Q: What does CHGNet 0.3.0 (machine-learned potential) give for A15 V$_{3}$Au (Pm$\bar{3}$n) (-1% uniaxial strain along [110])?
A: The volume per atom is 14.5 Å^3/atom.
Experimentally, unstrained V3Au (Pm-3m) has a volume of 15.57 Å³/atom (diffraction).

Q: What does MACE-MPA-0+D3(BJ) (machine-learned potential) give for cadmoselite (cadmium selenide) (-1.2% uniaxial strain along [1-100])?
A: The volume per atom is 28.9 Å^3/atom.
Experiment gives unstrained CdSe (P63mc) a volume of 28.05 Å³/atom (diffraction).

Q: What does r2SCAN give for tetragonal ScRhPtSn (I$\bar{4}$m2) (+1.5% biaxial strain in the (110) plane)?
A: The volume per atom is 17.3 Å^3/atom.

Q: What does r2SCAN give for Fe2AgS4 (Fd-3m) (remark: not the ground state)?
A: The volume per atom is 17.1 Å^3/atom.

Q: What does rVV10 give for monoclinic C$_{5}$H$_{6}$O$_{2}$ (P2$_{1}$/c) (remark: doubtful: two programs disagree under rVV10)?
A: The volume per atom is 8.6 Å^3/atom.
Measurements on it find a volume of 9.14 Å³/atom (163 K, diffraction).

Q: What does PET-OMat-S (machine-learned potential) give for orthorhombic FeRuN$_{4}$ (P2$_{1}$2$_{1}$2)?
A: The volume per atom is 8.4 Å^3/atom.

Q: What does SevenNet-l3i5 (machine-learned potential) give for monoclinic ordered Sr$_{0.25}$Ca$_{0.75}$GeO$_{3}$ (Pm)?
A: The volume per atom is 11.0 Å^3/atom.

Task: estimate the r2SCAN-L result for orthorhombic PtCuPS$_{2}$ (Cmc2$_{1}$).
Answer: volume per atom 16.8 Å^3/atom

Task: estimate the r2SCAN result for rhombohedral In$_{3}$Ga$_{4}$Sb$_{3}$As$_{4}$ (R3m) (at 6 GPa).
Answer: volume per atom 25.5 Å^3/atom

Task: estimate the PET-OMAD-S (machine-learned potential) result for BaMg2AgSi (I4mm) (+3% biaxial strain in the (001) plane).
Answer: volume per atom 25.2 Å^3/atom

Task: estimate the MACE-MPA-0 (machine-learned potential) result for Sc2SO5 (P1) (at 5 GPa).
Answer: volume per atom 12.0 Å^3/atom

Task: estimate the rev-vdW-DF2 result for triclinic Hf$_{2}$ZrSnS$_{8}$ (P$\bar{1}$) (P-1 order).
Answer: volume per atom 22.5 Å^3/atom

Task: estimate the r2SCAN result for ScPt2Ag (P4/mmm).
Answer: volume per atom 16.4 Å^3/atom

Q: What does PBEsol give for orthorhombic Ag$_{2}$BiAsSe$_{4}$ (Imma)?
A: The volume per atom is 22.3 Å^3/atom.

Q: What does r2SCAN+rVV10 give for CAsF5N2OSe2 (P21/c, no. 14)?
A: The volume per atom is 14.5 Å^3/atom.

Task: estimate the r2SCAN result for Ti4PdCu (P4/mmm).
Answer: volume per atom 15.6 Å^3/atom

Task: estimate the r2SCAN result for HfTi2Zn2Al2 (C2/m).
Answer: volume per atom 16.3 Å^3/atom

Q: What does PBEsol give for monoclinic Cu$_{2}$MnSiSSe$_{3}$ (Cm)?
A: The volume per atom is 20.2 Å^3/atom.

Task: estimate the HSE06 result for monoclinic ordered K$_{1.5}$Na$_{0.5}$AuAs (Pm).
Answer: volume per atom 28.5 Å^3/atom

Task: estimate the HSE06 result for orthorhombic Mo$_{3}$Pt$_{4}$Co (Cmm2).
Answer: volume per atom 14.6 Å^3/atom

Task: estimate the CHGNet 0.3.0 (machine-learned potential) result for Ruddlesden–Popper Sr3V2O7 (I4/mmm) (+1.2% uniaxial strain along [100]).
Answer: volume per atom 13.1 Å^3/atom

Task: estimate the PBEsol result for triclinic ordered FeSbSe$_{0.75}$S$_{0.25}$ (P1) (at 20 GPa).
Answer: volume per atom 15.2 Å^3/atom

Q: What does EAM (force field) give for cubic Pd$_{7}$Pb (Fm$\bar{3}$m)?
A: The volume per atom is 16.4 Å^3/atom.

Q: What does PBEsol give for trigonal HgSiSe (P3m1) (at 2 GPa)?
A: The volume per atom is 20.7 Å^3/atom.